Simulation summary

formula, symmetry, case, method, volume [Å³/atom], observed
CsNiCl3-type CdCsBr3, -, uniaxial strain ∥ [11-20]: +2%, PBE+D3(BJ), 34.5, "unstrained CdCsBr3 (P63mc): volume = 34.87 Å³/atom (293 K, diffraction)"
Pb2SeTe, No. 115, -, PBEsol, 42.6, -
Zn7S4Se3, No. 160, -, PBEsol, 20.6, -
LiBSe2, No. 8, at a pressure of 10 GPa, AM05, 15.4, -
AlPO4, No. 82, "biaxial ε_∥ = +2%, (001) plane", PBEsol, 16.2, unstrained AlPO4 (I-4): volume = 12.94 Å³/atom (diffraction)
MnRu3O8, No. 12, -, PET-OMat-S (machine-learned potential), 10.7, -
CoPt3GeSi3, Pm, +1% biaxial strain in the (010) plane, PBE, 14.9, -
SnMo3S8, No. 187, -, r2SCAN+D3(BJ), 18.9, -